Calculated properties

L1₀-ordered AgAu | DFT (r2SCAN) | density of states N(E) averaged over approximately EF ± 0.4 eV: 0.265 states/eV per atom | direction-averaged ωp: 8.731 eV | basal-plane Drude plasma energy ħω_p: 8.952 eV | ħω_p,c: 8.271 eV | orientationally averaged ρλ figure of merit: 9.124 10⁻¹⁶ Ω m² | basal-plane ρλ: 8.587 10⁻¹⁶ Ω m²; vs measured: Au0.5Ag0.5 (alloy, Fm-3m): plasma energy 9.02 eV (film, Drude term of a Drude plus two-critical-point model)
Bi2InSbTe6, neutral Sb-on-Bi antisite (site 1 of 2) in a sheet, 20-atom cell | DFT (PBEsol) | thickness between the outermost atoms: 7.356 angstrom | mean radial shift ⟨Δr⟩ of the defect's first neighbours (negative if inward): -0.060 angstrom | largest atomic shift in the host crystal: 0.094 angstrom
TiPtSi2 [No. 26], (010)-oriented surface, d_slab = 6.6 Å | DFT (PBE) | calculated electronic band gap: 0.0 eV
wurtzite MgO [P63mc] | hybrid DFT (HSE06) | calculated largest energy gap near the Fermi level: 5.095 eV | calculated HOMO-LUMO energy gap ΔEHL: 5.095 eV; vs measured: MgO (Fm-3m): band gap 7.83 eV
Li4Na2HgPb [No. 123] | DFT (PBE) | density of states N(E) averaged over approximately EF ± 0.4 eV: 0.386 states/eV per atom
wurtzite AlP [No. 186], (11-20)-oriented surface, d_slab = 11.7 Å | PBEsol+D3(BJ) | electron affinity χ: 4.0 eV
CoCu2 [I4/mmm], (001) surface, 5.6 Å film | DFT (PBE) | total magnetic moment per atom: 0.6 μB/atom
CaPbTi2O6 [P4mm], neutral Pb-on-Ti antisite (site 1 of 2), 40-atom cell | DFT (LDA) | calculated largest energy gap near the Fermi level: 1.938 eV | calculated HOMO-LUMO energy gap ΔEHL: 1.938 eV
Ge2SiN4 [Cc], neutral Ge interstitial, 28-atom cell | DFT (PBEsol) | largest atomic shift in the host crystal: 1.123 angstrom
YBiCl6 [No. 123] | DFT (r2SCAN) | calculated electronic band gap: 2.9 eV
MnWCoNi [No. 69] | MACE-MPA-0 (machine-learned potential) | GH: 102.0 GPa | Hill Young's modulus EH: 259.0 GPa | frequency of the highest optical mode at Γ in the computed cell: 243.8 cm-1
TiSiO4 [No. 109], (110)-oriented surface, d_slab = 6.6 Å | RPBE (remark: doubtful: it includes the strain energy of another functional's geometry) | E_surf: 0.3 J/m^2
FePt2Ni [P4/mmm], (110) surface, 7.7 Å film | DFT (PBE) | work function Φ: 5.1 eV
In5P2As3 [No. 8], neutral V_As (site 2 of 3), 30-site supercell | DFT (PBE) (remark: doubtful: the moment doesn't fit the electron count, so bands are partly filled on this k-mesh) | calculated largest energy gap near the Fermi level: 0.281 eV | calculated HOMO-LUMO energy gap ΔEHL: 0.000 eV; vs measured: In5P2As3 (alloy, F-43m): band gap 0.79 eV (film, 77 K, photoluminescence)
TaPtAl2 [No. 26], (010)-oriented surface, d_slab = 5.7 Å | PET-MAD-S 1.6 (machine-learned potential) | E_surf: 2.4 J/m^2
chalcopyrite MgGeP2, (110)-oriented surface, d_slab = 8.2 Å | rev-vdW-DF2 (remark: doubtful: it includes the strain energy of another functional's geometry) | E_surf: 0.9 J/m^2
MnVO4 [No. 65] | DFT (PBE) | formation energy from the elements: -2.0 eV per atom
W2MoSi6 [No. 71], (001)-oriented surface, d_slab = 4.8 Å | DFT (r2SCAN) | calculated electronic band gap: 0.0 eV
NaZnAs [No. 129], neutral V_Zn, 24-site supercell | DFT (PBEsol) (remark: doubtful) | total magnetic moment per cell: 0.201 μ_B | max. atomic spin moment ms: 0.019 μ_B
tetragonal zircon BiVO4 [No. 141], (110)-oriented surface, d_slab = 10.3 Å | DFT (r2SCAN) | VBM depth below vacuum: 7.9 eV
Ni4SiGeO8 [F-43m] | DFT (LDA) (remark: doubtful: it includes the strain energy of another functional's geometry) | mixing energy relative to Ni2SiO4 and Ni2GeO4 in the Fd-3m structure: 1.106 meV per atom
InP | Vashishta (force field) | mean atomic volume: 25 Å³ per atom; vs measured: volume 25.27 Å³/atom (diffraction)
Ba2CuO3 [Immm], (010) surface, 4.1 Å film | PBE+D3(BJ) (remark: doubtful: it includes the strain energy of another functional's geometry) | E_surf: 0.8 J/m^2
2H-WTe2 [P63/mmc], sheet, 4 layers | rev-vdW-DF2 | mean nearest-neighbor separation: 2.736 angstrom | thickness between the outermost atoms: 24.78 angstrom | average spacing between adjacent layers: 7.045 angstrom